Mg3ZnO4 (Pmm2), Cl substituting for O (site 4 of 4), 1 in 16 by GGA-PBEsol (remark: doubtful) → substitution energy 4.26 eV
SiO2, (001) film, about 8 Å thick, with Ge for the outermost Si by HSE → E_vac − E_VBM 7.59 eV
tantalum molybdenum carbide (TaMo2C3) (#187), sulfur atom occupying a carbon lattice site (S_C) (site 4 of 4), doped with 16.7% sulfur by GGA-PBE → unit-cell edge length a 2.988 Å, cell length c 17.70 Å, average bond length at the dopant site (6 nearest neighbors) 2.500 Å, relative change in volume per atom 5.518 %
ZrTiO4 (P2/c), (001) surface, 7.6 Å film by HSE → electron affinity (EA) 3.15 eV
niobium vanadium nitride (NbVN2) (#156), (11-20) facet, 4.6 Å thick film by GGA-PBEsol → E_vac − E_F 3.66 eV
zinc-blende SiGe (F-43m), (110) surface, 6.0 Å film, hydrogen-capped by GGA-PBE → electron affinity (EA) 3.20 eV
ordered WS1.5Se0.5 (#8), nanosheet, 2L by PBE+D3(BJ) → calculated band gap 1.35 eV
W3MoS8 (Pmm2), Sb substituting for S (site 1 of 4), 1 in 16 by HSE → calculated maximum gap around the Fermi energy 0.968 eV, calculated E_LUMO − E_HOMO 0.000 eV [observed: Mo0.25W0.75S2 (alloy, P63/mmc): optical gap = 1.9 eV (1 layer, reflectance contrast at room temperature)]